Calculated properties

Cd2Pb2S3Se (Pmm2) was studied in PBEsol (remark: without LO-TO splitting), where its highest zone-center phonon frequency equals 254 cm-1.
Within CHGNet 0.3.0 (machine-learned potential), TaMo4 (I4/m) (remark: without LO-TO splitting) is found to have a highest zone-center phonon frequency of 167 cm-1.
Within r2SCAN, HfZrN2O (I4mm) is found to have an elastic constant C33 of 282.4 GPa, an elastic constant C44 of 20.09 GPa, a Poisson's ratio (Hill average) of 0.380, a longitudinal speed of sound in a polycrystal of 6.110 km/s, a transverse speed of sound in a polycrystal of 2.687 km/s and an elastic Debye temperature of 348.0 K.
Within PET-OMAD-S (machine-learned potential), RbNa2Sc3S6 (Cm) (remark: without LO-TO splitting) is found to have a highest zone-center phonon frequency of 341 cm-1.
Within PBEsol, cubic perovskite strontium germanate (pressure: 10 GPa) (remark: without LO-TO splitting) is found to have a highest zone-center phonon frequency of 680 cm-1.
InAuNiSn (P3m1) was studied in PET-OMat-S (machine-learned potential) (remark: without LO-TO splitting), where its highest zone-center phonon frequency equals 215 cm-1.
Within r2SCAN, Al5AsSb4 (I-4m2) (remark: without LO-TO splitting) is found to have a highest zone-center phonon frequency of 351 cm-1.
KLi2VO4 (I-42m) (at 2.5 GPa) was studied in r2SCAN, where its lowest optical phonon at the zone centre (negative if imaginary) equals 165.5 cm⁻¹, its mean electronic relative permittivity equals 3.109, its long-wavelength refractive index (mean over directions) equals 1.763 and its birefringence (extraordinary less ordinary index) equals 0.040.
CdHgSb4S8 (C2/m) was studied in rVV10, where its mean electron effective mass equals 0.26 m_e.
aluminum niobate (AlNbO4) (I4_1md) (shear strain of +1.5% between the [001] and [100] directions) was studied in MACE-MPA-0 (machine-learned potential), where its energy relative to the unstrained cell equals 0.783 meV/atom and its shear stress equals 1.561 GPa.
HfZrTaNb5S12 (P1) was studied in r2SCAN, where its mean electron effective mass equals 0.52 m_e.
GaSnSe3 (P-31m) was studied in r2SCAN+rVV10, where its volume equals 26 Å³/atom.
Within r2SCAN, In2MnZnF6 (Fm-3m) ((110) plane strained biaxially by +2%) is found to have a lowest optical phonon at the zone centre (negative if imaginary) of -46.16 cm⁻¹.
Within HSE06, Cu2Ag5 (C2/m) is found to have a calculated band gap of 0.0 eV.
BaCaBiSbO6 (R3) was studied in SOGGA11-X, where its calculated smallest direct gap equals 5.924 eV.
NbNi6Ge (P-6m2) was studied in LDA, where its calculated band gap equals 0.0 eV.
Within HISS+SOC, In3Al4As7 (R3m) is found to have a calculated smallest direct gap of 1.835 eV and a hole mass (harmonic mean over directions) of 0.214 m_e.
Within PBEsol+DMFT, SrMn2Sb2 (P-3m1) (+2% biaxial strain in the (0001) plane, other dimensions held) (remark: not the ground state) is found to have a largest lasting moment of a d shell in the paramagnet of 3.801 μB and a largest instantaneous moment of a d shell of 3.904 μB.
ZrPtAg2 (Cmcm) (constrained to the ZrPtPd2 lattice) was studied in LDA, where its density of states within about 0.2 eV of the Fermi level equals 0.814 states/eV per atom.
Within PBEsol, LuMoN3 (Ama2) is found to have a calculated smallest direct gap of 1.400 eV.
TiVSi (P4/nmm) (+2% uniaxial deformation along [100]) was studied in LDA, where its density of states within about 0.2 eV of the Fermi level equals 0.505 states/eV per atom, its energy relative to the unstrained cell equals -0.221 meV/atom and its uniaxial stress, positive in tension equals -0.367 GPa.
RbYIn2I6 (R3) was studied in PBEsol, where its elastic Debye temperature equals 66.31 K.
Within PET-OMAD-S (machine-learned potential), In2Ga2P3As (Cmm2) is found to have a bulk modulus of 67 GPa.
Nb3MoCN2 (Imm2) was studied in HISS, where its calculated band gap equals 0.0 eV.
ZrTiTa2Mo6 (Amm2) (-1.5% biaxial strain in (001), no Poisson relaxation) was studied in HSE06, where its density of states within about 0.2 eV of the Fermi level equals 0.658 states/eV per atom.
Within r2SCAN, CaY4Se7 (Cm) is found to have a formation energy of -2.2 eV/atom.
Within PBEsol, TaMoPd2 (Cmmm) is found to have a formation energy of -0.2 eV/atom.
TaMo5 (P2/m) (+2% uniaxial deformation along [100]) was studied in PBEsol (remark: doubtful: it relaxed to a cell whose proportions differ from the given one's by over 8%), where its lowest optical phonon at the zone centre (negative if imaginary) equals 159.4 cm⁻¹.
Within PET-OMat-S (machine-learned potential), R-Nb2O5 (C2/m) (-1% uniaxial strain along [001]) is found to have a volume of 15 Å³/atom. Measurements on unstrained Nb2O5 (C2/m) find a volume of 14.64 Å³/atom (diffraction).
GaSeF (P2_1/m) was studied in r2SCAN+D3(BJ), where its formation energy equals -1.5 eV/atom.
Within OFR2, CaTl2O2 (R-3m) is found to have a calculated smallest direct gap of 1.825 eV.
Within MACE-MPA-0+D3(BJ) (machine-learned potential), BaCaSe2 (P63/mmc) (on the lattice of BaCaS2) is found to have a lowest optical phonon at the zone centre (negative if imaginary) of 64.04 cm⁻¹.